Calculated properties

When (SF6)(F2) (C2/c) is calculated with r²SCAN, the calculated minimum direct energy gap is 4.11 eV.
We ran HSE06 on InAl2As3 (Cmc2_1) and found that its calculated minimum direct energy gap is 2.01 eV.
We ran r2SCAN+U on Mn3MoO6 (R-3) and found that its calculated minimum direct energy gap is 1.02 eV.
When SrLaAlTaO5N (Imm2) is calculated with r²SCAN, the calculated minimum direct energy gap is 3.11 eV.
When langbeinite-type Rb2Mg2(SO4)3 is calculated with HSE06, the calculated minimum direct energy gap is 7.82 eV.
We ran r²SCAN on Sc2Zr5GeSe14 (P1) and found that its calculated minimum direct energy gap is 0.94 eV.
We ran HSE06 on NaBeP (P6_3/mmc) and found that its calculated minimum direct energy gap is 2.62 eV.
We ran HSE06 on GeNb2Te4 (P-1) and found that its calculated minimum direct energy gap is 0.49 eV and its calculated E_g^SOC is 0.22 eV.
When BaSiS3 (Pnma) is calculated with HSE06, the calculated minimum direct energy gap is 3.39 eV and the calculated E_g^SOC is 3.29 eV.
We ran HSE06 on anti-Ruddlesden–Popper Ca4As2O (I4/mmm) and found that its calculated minimum direct energy gap is 2.20 eV and its calculated E_g^SOC is 1.86 eV.
When CdGaAlSnAs4 (I-4) is calculated with HSE06, the calculated minimum direct energy gap is 0.76 eV, the calculated E_g^SOC is 0.65 eV, the theoretical density is 5.12 g cm⁻³ and the formation energy with respect to competing phases is 19 meV atom⁻¹.
We ran r²SCAN on Ca2In2O5 (Cc) and found that its calculated minimum direct energy gap is 1.93 eV.
We ran HSE06 on Tl3InO6 (R3) and found that its calculated minimum direct energy gap is 0.65 eV, its calculated E_g^SOC is 0.61 eV, its theoretical density is 9.94 g cm⁻³ and its formation energy with respect to competing phases is 31 meV atom⁻¹.
We ran HSE06 on KLaF4 (I41/amd) and found that its calculated minimum direct energy gap is 9.24 eV.
When Rb2GeO3 (Cmc2_1) (no spin) is calculated with HSE06, the calculated minimum direct energy gap is 4.70 eV and the theoretical density is 3.97 g cm⁻³.
We ran r²SCAN on CsNaSnSi5As4P2 (P2_1/m) and found that its calculated minimum direct energy gap is 1.61 eV.
When Cs2Te2 (Pbam) is calculated with r2SCAN+rVV10, the calculated minimum direct energy gap is 1.40 eV.
When Cd30SnSe21S11 (Cm) is calculated with HSE06, the calculated minimum direct energy gap is 1.39 eV.
We ran HSE06 on Cs4Bi2O5 (Cmcm) and found that its calculated minimum direct energy gap is 3.53 eV.
We ran HSE06 on InAlP2 (Pmn2_1) and found that its calculated minimum direct energy gap is 2.08 eV. In the lab, Al0.5In0.5P (alloy, F-43m) shows a smallest direct gap of 2.69 eV (film, 5 K).
We ran HSE06 on CsAlMo2O8 (P-3m1) and found that its calculated minimum direct energy gap is 5.43 eV.
We ran HSEsol on CuGaSnSeS3 (P1) and found that its calculated minimum direct energy gap is 2.00 eV, its calculated E_g^SOC is 1.98 eV, its theoretical density is 4.58 g cm⁻³ and its formation energy with respect to competing phases is 45 meV atom⁻¹.
We ran HSE06 on trigonal LiNbO3 and found that its calculated minimum direct energy gap is 5.10 eV and its calculated E_g^SOC is 4.99 eV. In the lab, LiNbO3 (R3c) shows a smallest direct gap of 4.0 eV (single crystal, 298 K, direct transition) and an optical gap of 3.9 eV (single crystal).
When ZnB2O4 (R-3) is calculated with HSE06, the calculated minimum direct energy gap is 7.14 eV, the theoretical density is 4.26 g cm⁻³ and the formation energy with respect to competing phases is 98 meV atom⁻¹. Experimentally, ZnB2O4 (phase not stated) has a density of 4.2 g/cm³ (single crystal).
We ran HSE06 on Rb2CaInOF5 (I4mm) and found that its calculated minimum direct energy gap is 4.66 eV and its calculated E_g^SOC is 4.65 eV.
We ran HSE06 on rock-salt CoO (Fm-3m) and found that its calculated minimum direct energy gap is 4.22 eV.
We ran HSE06 on AgZn3ScO5 (R3m) and found that its calculated minimum direct energy gap is 2.87 eV and its calculated E_g^SOC is 2.62 eV.
We ran r2SCANh on AgMg2GaS4 (I-42m) and found that its calculated minimum direct energy gap is 3.40 eV, its calculated E_g^SOC is 3.28 eV, its theoretical density is 3.33 g cm⁻³ and its formation energy with respect to competing phases is 12 meV atom⁻¹.
When Bi3Sc2IrO9 (P-3) is calculated with HSE06+D3, the calculated minimum direct energy gap is 2.62 eV, the calculated E_g^SOC is 2.21 eV, the theoretical density is 7.91 g cm⁻³ and the formation energy with respect to competing phases is 110 meV atom⁻¹.
When defect chalcopyrite MnGa2S4 is calculated with HSE06, the calculated minimum direct energy gap is 3.52 eV and the calculated E_g^SOC is 3.52 eV. Experiment gives it a band gap of 3.75 eV (single crystal, along c, spectroscopic ellipsometry).
We ran r2SCANh on LiZnAsS4 (I-4) and found that its calculated minimum direct energy gap is 3.34 eV, its calculated E_g^SOC is 3.05 eV, its theoretical density is 2.93 g cm⁻³ and its formation energy with respect to competing phases is 38 meV atom⁻¹.
We ran HSE06 on CuAlSi2N4 (Pc) and found that its calculated minimum direct energy gap is 3.96 eV.